hexagonal HfNb2Mo3N6 (P-6m2, no. 187), C(N) (site 1 of 3), 4.17% C / r2SCAN / electronic density of states near the Fermi level (within about 0.4 eV) 0.404 states/eV per atom
6H-ZnS(10-10), 4.4 Å film / HSE06@PBE / EA 4.0 eV [experiment: ZnS (phase not stated): electron affinity = 3.82 eV (300 K)]
InGaAlSb3 (Cm), (010) surface, 19.9 Å film / r2SCAN (remark: doubtful: it includes the strain energy of another functional's geometry) / surface energy σ 0.5 J m-2
monoclinic MgTiO3 (C2/m, no. 12) / rigid-ion Morse (force field) / G_VRH 37.51 GPa / Young's modulus (Voigt–Reuss–Hill average) 103.2 GPa / Poisson's ratio (Voigt–Reuss–Hill average) 0.376 / longitudinal acoustic velocity (polycrystalline average) 7.340 km s⁻¹ / v_t (polycrystal) 3.275 km s⁻¹ / Debye temperature from elastic wave velocities 488.6 K [experiment: MgTiO3 (R-3): Debye temperature = 687 K (from elastic constants, from the density and sound velocities measured by Liebermann); MgTiO3 (ilmenite structure, R-3): longitudinal speed of sound = 8.38 km/s (polycrystal), transverse speed of sound = 4.49 km/s (polycrystal)]
rhombohedral Zn5SeTe4 (R3m, no. 160) / PBEsol / m_e* 0.10 mₑ
orthorhombic HfTiGe2Si2(110) (F222, no. 22), 6.5 Å film / PET-OMat-S (machine-learned potential) / surface energy σ 1.4 J m-2
HfNi2Si2 (I4/mmm) / RPBE (remark: doubtful: it includes the strain energy of another functional's geometry) / E_form -0.7 eV/atom
MgO, (110) film, about 14 Å thick, with Ni for the outermost Mg / PBE / workfunction 5.5 eV
monoclinic Ga2GeSiO7(010) (Cm, no. 8), 12.2 Å film / HSE06@PBE / calculated minimum vertical band gap 3.704 eV
B4 ZnO, N(O), 25% N / PBE+D3 (remark: doubtful) / total spin moment m_s of the cell 0.195 μB / largest on-site spin moment 0.055 μB
IrCo (C2/m), (001) surface, 4.3 Å film / PBEsol (remark: doubtful) / electron spin polarization in an energy window around E_F 0.95 %
monoclinic LiNiP2O7 (C2, no. 5), Va(O)[0] (site 3 of 4), 33-atom cell / WC / electronic density of states near the Fermi level (within about 0.4 eV) 0.214 states/eV per atom / electron spin polarization in an energy window around E_F -48.99 % / total spin moment m_s of the cell 5.026 μB / largest on-site spin moment 1.618 μB
rhombohedral Ge7SeTe6 (R3, no. 146), Va(Ge)[0] (site 3 of 3), 28-atom cell / LDA / calculated widest DOS gap near the Fermi level E_F 0.621 eV / calculated energy gap between occupied and unoccupied states 0.000 eV
trigonal InGaSb2(11-20) (P3m1, no. 156), 8.9 Å film / r2SCAN+D3(BJ) / calculated minimum vertical band gap 1.417 eV [experiment: bulk Ga0.5In0.5Sb (alloy, F-43m): band gap = 0.43 eV]
Mg2SnSiN4 (I-4), (100) surface, 4.7 Å film / LDA / EA 3.7 eV
tetragonal HfZrNbN3 (I4mm, no. 107) / PET-OMat-S (machine-learned potential) / B_0 261 GPa